Ba5Cd2Sb4O2 in C2/m | r2SCAN+rVV10 | net magnetic moment μ: 0.00 μB per atom
InSbS4 in P2/m | AMSET without the carriers' screening of phonons (r2SCAN's bands fitted to HSE06's, with spin-orbit coupling) | ratio of POP to total scattering rate for electrons in the pristine crystal at T = 900 K: 96 % | n-type power factor anisotropy at 900 K (AMSET, best-axis peak over worst-axis value at the same doping): 4.7 | peak n-type thermoelectric power factor S²σ at 900 K along the most favorable axis, from AMSET: 14.1 μW/(cm K²) | electrical conductivity at an electron concentration of 10¹⁹ cm⁻³ and 900 K (AMSET): 16 S/cm | μ_n from AMSET at 900 K and 10¹⁹ electrons/cm³: 10 cm²/(V s)
SnWO4 in Pnna | r2SCAN+rVV10 | formation energy from the elements: -2.07 eV atom⁻¹; vs experiment: SnWO4 (phase not stated): formation enthalpy -1163 kJ/mol (298 K)
(201) LuMnSi surface in Pnma | r2SCAN meta-GGA | work function Φ: 3.68 eV
TiSnSb in Fddd | DFT (PBEsol) | volume per atom: 21.1 A^3/atom; vs experiment: volume 21.56 Å³/atom (diffraction)
Sc3RhO in Cmcm | Boltzmann equation in r2SCAN (remark: without scattering by electrons; metallic, and in good metals electrons carry most of the heat; the lattice part leaves out scattering by electrons, so may be too high) | max-to-min anisotropy ratio of the phonon thermal conductivity at 300 K from r²SCAN BTE calculations: 1.97 | worst-direction phonon thermal conductivity k_ph at 300 K (Boltzmann transport, r2SCAN): 2.90 W m⁻¹ K⁻¹ | r2SCAN direction-averaged lattice thermal conductivity κ_L at 300 K: 4.2 W m⁻¹ K⁻¹
Cs3Ta(O2)4 in I-42m | r2SCAN meta-GGA | ρ_calc: 5.13 g/cm^3 | decomposition energy (negative if stable): 102 meV atom⁻¹ | cohesive energy: 4.30 eV atom⁻¹
TmTa2N4 in Cmcm, (001) surface | r2SCAN meta-GGA | γ_surf: 1.92 J m-2